Calculated properties

Ta$_{2}$MoC$_{3}$ (C2/m, monoclinic); PET-OMat-S (machine-learned potential); Voigt–Reuss–Hill shear modulus 181.7 GPa; Young's modulus (Voigt–Reuss–Hill average) 457.3 GPa; ν$_{H}$ 0.259; longitudinal sound speed in the polycrystalline material 6.687 km/s; polycrystalline shear wave velocity 3.817 km/s; θ$_{D}$^el 568.5 K
Sr$_{2}$FeCuO$_{6}$ (Fm$\bar{3}$m, cubic); PBEsol; volumetric mass density 5.881 g/cm^3; ⟨d$_{NN}$⟩ 2.033 angstrom; a-axis lattice constant 7.613 angstrom; mean Cu-site bond distance (CN = 6) 1.950 angstrom
HfNiGe$_{2}$Si$_{2}$ (F222, orthorhombic), at a pressure of 1.5 GPa; PET-OMat-S (machine-learned potential); mean atomic volume 15 A^3/atom
Cs3As (Fm-3m); r2SCAN; enthalpy of formation -0.4 eV atom⁻¹
LaYSc2O6 (P-3m1), +3% biaxial strain in the (10-10) plane; mBJ; hole effective mass (harmonic mean over directions) 2.019 m_0
BaSrHfTiO6 (Pmmm), +1% biaxial strain in the (100) plane; PBEsol; hole effective mass (harmonic mean over directions) 1.287 m_0; strain energy 3.052 meV per atom; average of the two in-plane principal stresses (tension taken as positive) 3.682 GPa
ordered Sc$_{0.6}$In$_{0.2}$Al$_{0.2}$N (R3m, rhombohedral), under uniaxial strain of -1% in the [1$\bar{1}$00] direction; PBE; average Poisson strain 0.246 %
Li$_{2}$NbAsO$_{6}$ (R3, rhombohedral); SevenNet-l3i5 (machine-learned potential); enthalpy of formation -2.0 eV atom⁻¹
InGaAlSb$_{3}$ (Cm, monoclinic); PBE (remark: doubtful: it includes the strain energy of another functional's geometry); enthalpy of formation -0.1 eV atom⁻¹
Ga$_{3}$P$_{2}$As (Cc, monoclinic); PBEsol; a-axis lattice constant 6.746 angstrom; b 11.69 angstrom; c 6.745 angstrom; volumetric mass density 4.585 g/cm^3; ⟨d$_{NN}$⟩ 2.367 angstrom; lattice angle β of the conventional cell 109.4 °
TaVMoSi$_{6}$ (P2, monoclinic), under biaxial strain of +2.4% in the (001) plane; r2SCAN; density of states within about 0.2 eV of the Fermi energy 0.419 states/eV per atom
ordered W$_{0.5}$Mo$_{0.5}$O$_{2}$ (P$\bar{6}$m2, hexagonal), under biaxial strain of -2% in the (0001) plane; PBE+D3(BJ) (remark: without LO-TO splitting); highest-frequency Γ mode without LO–TO splitting 749 cm⁻¹
GaNbS$_{4}$ (P$\bar{6}$m2, hexagonal); LDA; computed energy band gap 0.0 eV
PtGa (P213); PBE; mean atomic volume 15 A^3/atom
rocksalt TiN; PBE; density of states within about 0.2 eV of the Fermi energy 0.426 states/eV per atom; mean magnitude of the group velocity on the Fermi surface 6.994 10⁵ m/s
V$_{2}$O$_{3}$ (R$\bar{3}$m, rhombohedral), at a pressure of 4 GPa; PBEsol; mean atomic volume 16 A^3/atom [expt.: V2O3 (R-3c) at ambient pressure: volume 9.91 Å³/atom (diffraction)]